With LDA, we obtain for gallium monoarsenide (GaAs) (remark: without LO-TO splitting) a top optical phonon of 272 cm-1. When GaAs (F-43m) is measured, the highest zone-centre phonon is 268.2 cm⁻¹ (far-infrared ellipsometry).

With PBEsol, we obtain for KLaTi₂O₆ (I4̄2m) (+1% axial strain in the [001] direction) a volume of 12 Å³/atom.

With PBE, we obtain for AuGaTe₂ (P4/nmm) (biaxially strained by +1.5% in the (001) plane) (remark: doubtful) an energy relative to the unstrained cell of 4.711 meV/atom.

Calculations on Ge₂Sn₃SiN₈ (Pm) with PBE (remark: doubtful) yield a hole mass (harmonic mean over directions) of 2.087 m_e.

Calculations on a sheet of Ga2TeSe (+2% uniaxial strain along a shortest lattice vector) with PBE (remark: without LO-TO splitting) yield a top optical phonon of 275 cm-1.

With r²SCAN, we obtain for Ge₃Si₃N₈ (R3) a theoretical smallest direct gap of 3.592 eV.

Calculations on magnesium monoxide (MgO) (+1.5% axial strain in the [111] direction) with rSCAN yield a theoretical band gap of 5.1 eV. Experiment gives unstrained MgO (Fm-3m) a band gap of 7.77 eV (reflectance).

Calculations on GeSiO₄ (P2₁) with PBE yield a volume of 16 Å³/atom.

Calculations on AuIn (P4/mmm) (uniaxial ε_[001] = +3%, ε_⊥ = 0) with revPBE+D3(BJ) yield a lowest optical phonon at the zone centre (negative if imaginary) of 67.98 cm⁻¹.

Calculations on A15 Mo₃Ga (under 4.5 GPa) with LDA yield a volume of 14 Å³/atom. As measured, Mo3Ga (Pm-3n) at ambient pressure has a volume of 15.05 Å³/atom (35 K, diffraction).

With GFN1-xTB (tight binding), we obtain for NbW₃Se₈ (Pmm2) a volume of 18 Å³/atom.

Calculations on InGa₂AlSe₄ (P3m1) (biaxially strained by -1% in the (0001) plane) with HSE06@PBE yield a theoretical band gap of 1.6 eV.

With PBE, we obtain for Pb7CaZr8O24 (Pm-3m) a theoretical smallest direct gap of 2.504 eV.

With PBE, we obtain for Sr₂ScRuO₆ (R3̄) (using the Sr₂LaRuO₆ cell parameters) a largest spin moment on one atom of 1.954 μB. Measurements on unstrained Sr2ScRuO6 (P21/c) find an ordered moment of 1.97 μB (for Ru, 3 K, neutron powder diffraction).

Calculations on Ba₂ZrTiO₆ (Amm2) with PBE yield a mean electron mass of 0.69 m_e.

With r²SCAN, we obtain for a two-dimensional structure of SnWS₂Se₂ a density of states within about 0.2 eV of the Fermi level of 0.281 states/eV per atom.